Simulation summary

CuGePS [R3m] was studied in HISS (remark: without LO-TO splitting), where its maximum zone-center phonon frequency (no LO-TO splitting) equals 445 cm⁻¹.

Within vdW-DF-C09, Ba2SrCaS4 (barium strontium calcium sulfide) [Cmmm] (remark: doubtful) is found to have an orientationally averaged effective hole mass (harmonic average) of 0.494 m_e.

Mo3S3Se2Te [P3m1] was studied in GFN1-xTB (tight binding) (remark: doubtful: it relaxed to a cell whose proportions differ from the given one's by over 8%; without LO-TO splitting), where its maximum zone-center phonon frequency (no LO-TO splitting) equals 356 cm⁻¹.

Within PET-OMAD-S (machine-learned potential), HgZnSe2 [Pmn21] is found to have a Hill shear modulus of 19.56 GPa, a Young's modulus (Voigt–Reuss–Hill average) of 52.47 GPa, a ν (Hill average) of 0.341, a polycrystalline longitudinal sound velocity of 3.418 km s⁻¹, an isotropic aggregate V_S of 1.677 km s⁻¹ and a Debye temperature (elastic) of 191.0 K.

InCuSe2 (indium copper selenide) [R-3m] (at the lattice parameters of YCuSe2) was studied in DFT (r2SCAN), where its softest optical mode frequency at q = 0 (negative if unstable) equals 65.26 cm⁻¹.

Within DFT (r2SCAN), ordered Mg0.5Zn0.5O [P4/mmm] is found to have a formation energy per atom of -2.30 eV atom⁻¹.

ScKPo2 [P63/mmc] was studied in DFT (r2SCAN), where its softest optical mode frequency at q = 0 (negative if unstable) equals 24.12 cm⁻¹.

Within DFT (r2SCAN), Sr4ZnS5 (strontium zinc sulfide) [I4/mmm] is found to have a softest optical mode frequency at q = 0 (negative if unstable) of -170.9 cm⁻¹, a relative permittivity ε_r (electronic contribution, averaged over directions) of 5.070, a n_∞ (orientational average) of 2.252 and a birefringence (n_e − n_o) of -0.027.

Within HISS+SOC, Ga2ZnSeS3 [Cm] is found to have a polycrystalline longitudinal sound velocity of 4.782 km s⁻¹, an isotropic aggregate V_S of 2.771 km s⁻¹ and a Debye temperature (elastic) of 329.5 K.

Rb2TaNbO6 [R3m] was studied in DFT (r2SCAN), where its softest optical mode frequency at q = 0 (negative if unstable) equals 143.5 cm⁻¹.

Within DFT-PBEsol, Cs2LiYI6 (cesium lithium yttrium iodide) [Fm-3m] (remark: without LO-TO splitting) is found to have a maximum zone-center phonon frequency (no LO-TO splitting) of 210 cm⁻¹.

Within HSE06+D3(BJ), ScGeTe3 [P-31m] is found to have a theoretical band gap E_g of 0.77 eV.

Within DFT (r2SCAN), intermetallic NiMgGa [Amm2] is found to have a formation energy per atom of -0.24 eV atom⁻¹.

NbMo2Si6 [C222] was studied in PET-OMat-S (machine-learned potential), where its cell volume per atom equals 13.9 Å3/atom.

Within DFT-PBEsol, CsSnGaF6 [P1] is found to have a Debye temperature (elastic) of 190.6 K.

Within PET-OMAD-S (machine-learned potential), Pb2MgSe3 (lead magnesium selenide) [P-3m1] is found to have a C44 of 39.11 GPa, a ν (Hill average) of 0.271, a polycrystalline longitudinal sound velocity of 3.447 km s⁻¹, an isotropic aggregate V_S of 1.933 km s⁻¹ and a Debye temperature (elastic) of 217.2 K.

TlCdRhCl6 [P312] was studied in DFT (LDA) (remark: doubtful: it includes the strain energy of another functional's geometry), where its formation energy per atom equals -0.99 eV atom⁻¹.

Within MACE-MPA-0 (machine-learned potential), Cs2Rb2TlBr5 (cesium rubidium thallium bromide) [C2] is found to have an isotropic aggregate V_S of 1.228 km s⁻¹ and a Debye temperature (elastic) of 114.5 K.

ordered Mg0.5Zn0.5Se [R3m] was studied in MACE-MPA-0 (machine-learned potential), where its softest optical mode frequency at q = 0 (negative if unstable) equals 52.53 cm⁻¹.

intermetallic SrTi2Ir3 [P4/mmm] was studied in LAK, where its electronic DOS in a window of about ±0.2 eV centered on the Fermi energy equals 0.551 states/eV per atom.

NiAs-type SnAu (under uniaxial strain of +2% in the [1-100] direction) was studied in DFT-PBEsol, where its softest optical mode frequency at q = 0 (negative if unstable) equals 52.05 cm⁻¹.

Within rigid-ion Morse (force field), davemaoite (monocalcium silicate) [Pm-3m] (under uniaxial strain of +1% in the [001] direction) is found to have a cell volume per atom of 9.7 Å3/atom. When unstrained CaSiO3 (P-1) is measured, the volume is 12.18 Å³/atom (diffraction).

Within hybrid DFT (HSE06), intermetallic FePdPt2 [P4/mmm] is found to have an electronic DOS in a window of about ±0.4 eV centered on the Fermi energy of 0.401 states/eV per atom, a DOS spin polarization near E_F of -30.44 %, a largest atomic spin magnetic moment of 3.836 Bohr magnetons and a mixing energy relative to FePt3 and FePd3 in the Pm-3m structure of -4.200 meV atom⁻¹.

Hg2Ge2P3Sb [C2] was studied in hybrid DFT (HSE06), where its cell volume per atom equals 24.3 Å3/atom.

Within MACE-MPA-0 (machine-learned potential), Sr2Ir2AlSi (strontium iridium aluminum silicide) [P4mm] is found to have a bulk modulus B of 44 GPa.

intermetallic AlRuPdIn [F-43m] was studied in DFT-PBEsol (remark: without LO-TO splitting), where its maximum zone-center phonon frequency (no LO-TO splitting) equals 246 cm⁻¹.

Within r2SCAN+D3(BJ), CsLiSnCl6 (cesium lithium tin chloride) [P312] (remark: doubtful) is found to have an orientationally averaged effective hole mass (harmonic average) of 4.629 m_e.

Within BEEF-vdW, intermetallic Ca3YLu2Co6 [Cmmm] is found to have an electronic DOS in a window of about ±0.4 eV centered on the Fermi energy of 1.229 states/eV per atom.

AlGa2NiIr2Ti3 [Amm2] was studied in DFT-PBEsol, where its electronic DOS in a window of about ±0.2 eV centered on the Fermi energy equals 0.386 states/eV per atom, its Hill shear modulus equals 92.30 GPa, its Young's modulus (Voigt–Reuss–Hill average) equals 237.9 GPa, its ν (Hill average) equals 0.289, its polycrystalline longitudinal sound velocity equals 5.667 km s⁻¹ and its isotropic aggregate V_S equals 3.089 km s⁻¹.

Within DFT-PBEsol, Li2TlGaTe4 (lithium thallium gallium telluride) [I-4] (uniaxial strain ∥ [001]: +2%, transverse dimensions constant) (remark: doubtful) is found to have a relative permittivity ε_r (electronic contribution, averaged over directions) of 9.022 and a n_∞ (orientational average) of 3.004.

Within PET-OMat-S (machine-learned potential), Nb3Se (niobium selenide) [Pm-3n] is found to have a softest optical mode frequency at q = 0 (negative if unstable) of 79.03 cm⁻¹.

Within DFT (r2SCAN), Mg2ScNbO6 [Fm-3m] is found to have a theoretical minimum direct band gap of 1.802 eV.